DFT results

Q: What does HISS give for monoclinic Ag3Sn5 intermetallic in Cm, #8?
A: The average DOS within approximately ±0.2 eV of the Fermi level is 0.329 states/eV per atom.

Q: What does PET-MAD-S 1.6 (machine-learned potential) give for cubic Nb6AlSn intermetallic in Pm-3, #200?
A: The formation enthalpy is -0.22 eV/atom.

Q: What does r2SCAN give for tetragonal Ag2Zn5Al intermetallic in I4/mmm, #139 (I4mm before relaxation)?
A: The formation enthalpy is 0.03 eV/atom.

Task: estimate the LDA result for orthorhombic SnSb3 (tin antimonide) in Pmm2, #25.
Answer: calculated electronic band gap 0.00 eV

Q: What does PBEsol give for Pb7SSe4Te2 in R-3m (-0.8% uniaxial strain along [11-20])?
A: The strain energy per atom is 0.331 meV per atom and the longitudinal stress in uniaxial tension (+) or compression (−) is -0.441 GPa.

Task: estimate the PBEsol result for rhombohedral Li2HCl in R-3m, #166 (+3% equibiaxial strain in (0001), other strain components zero).
Answer: mean NN distance 2.347 Å, shortest Li nearest-neighbour distance 2.302 Å and longest Li bond length in the first coordination shell 2.482 Å

Q: What does B1WC give for trigonal Hg3Be5S7Se in P3m1, #156?
A: The calculated Eg (direct) is 1.363 eV.

Task: estimate the GW (G₀W₀@r²SCAN) result for rhombohedral ordered Mg0.4Zn0.6S0.2Se0.8 in R3m, #160.
Answer: calculated electronic band gap 2.95 eV

Task: estimate the r2SCAN result for orthorhombic Nb2TiTa5 intermetallic in Imm2, #44.
Answer: mass density 13.20 g/cm³, mean NN distance 2.828 Å, a-axis length 3.306 Å, b-axis length 4.642 Å, c lattice constant 18.67 Å and ⟨dNN⟩ (Ti site, 8-fold coordination) 2.854 Å

Task: estimate the rMS-RPBEl result for monoclinic Ag2BiGaSe4 (silver bismuth gallium selenide) in C2/m, #12 (in the Ag2BiInSe4 lattice).
Answer: average DOS within approximately ±0.2 eV of the Fermi level 0.187 states/eV per atom

Q: What does HSE06 give for Ti3MoAl2 in P-3m1 (+1.5% uniaxial strain along [0001])?
A: The calculated electronic band gap is 0.00 eV.

Task: estimate the r²SCAN+D3(BJ) result for monoclinic Te2SbAsCl2 in Cm, #8.
Answer: B0 24 GPa

Q: What does r2SCAN give for SiBr4 in I-43m (at 2 GPa)?
A: The calculated Eg (direct) is 4.268 eV.

Q: What does r2SCAN give for tetragonal Mg3NbAu4 intermetallic in P4/mmm, #123 (under biaxial strain of +2% in the (001) plane) (remark: doubtful: the k-mesh, or the interpolation on it, may be too coarse)?
A: The average DOS within approximately ±0.2 eV of the Fermi level is 0.389 states/eV per atom.

Task: estimate the SevenNet-l3i5 (machine-learned potential) result for cubic Fe2Al3Sn intermetallic in Fd-3m, #227.
Answer: GH 44.23 GPa, modulus of elasticity (Hill average) 116.2 GPa, second-order elastic constant C11 179.2 GPa, second-order elastic constant C12 65.99 GPa, second-order elastic constant C44 37.47 GPa and Poisson's ratio νH in the Hill approximation 0.313

Task: estimate the r2SCAN result for monoclinic W10O29 (tungsten oxide) in P2/m, #10.
Answer: atomic volume 13.8 Å³ per atom
When W10O29 (P2/m) is measured, the volume is 13.67 Å³/atom (diffraction).

Q: What does PBEsol give for NbNi3Ge2 in P63/mmc?
A: The formation enthalpy is -0.41 eV/atom.

Q: What does PBEsol give for chalcopyrite cadmium germanium arsenide (under biaxial strain of -3.6% in the (100) plane)?
A: The strain energy per atom is 17.79 meV per atom and the mean in-plane normal stress in the tension-positive convention is -3.217 GPa.

Q: What does PET-MAD-S 1.6 (machine-learned potential) give for tetragonal La2CuAu3Pb4 intermetallic in P-4m2, #115 (remark: without LO-TO splitting)?
A: The ω_max(Γ) is 149 cm⁻¹.

Task: estimate the HISS result for cubic tantalum trialuminide (TaAl3) in Fm-3m, #225.
Answer: calculated electronic band gap 0.00 eV
When TaAl3 (I4/mmm) is measured, the band gap is 0 eV (metallic, no gap).

Q: What does r2SCAN give for Au2CuAlTe4 in Aem2?
A: The a-axis length is 8.653 Å, the b-axis length is 8.626 Å, the c lattice constant is 12.26 Å, the mass density is 7.220 g/cm³, the mean NN distance is 2.614 Å and the shortest Cu nearest-neighbour distance is 2.554 Å.

Q: What does r2SCAN give for WAl2 in P6422 (at 2 GPa)?
A: The a-axis length is 4.812 Å, the c lattice constant is 6.733 Å, the mass density is 8.774 g/cm³, the mean NN distance is 2.636 Å, the shortest Al nearest-neighbour distance is 2.636 Å and the longest Al bond length in the first coordination shell is 2.804 Å.
In the lab, WAl2 (P6422) at ambient pressure shows a = 4.742, c = 6.606 Å (X-ray diffraction).

Q: What does TM give for monoclinic CuCoP2O7 in C2, #5 (pressurized to 8 GPa)?
A: The magnetic moment per atom is 0.36 μB/atom.

Task: estimate the LDA result for hexagonal bismuth selenobromide (BiSeBr) in P6_3mc, #186.
Answer: formation enthalpy -0.67 eV/atom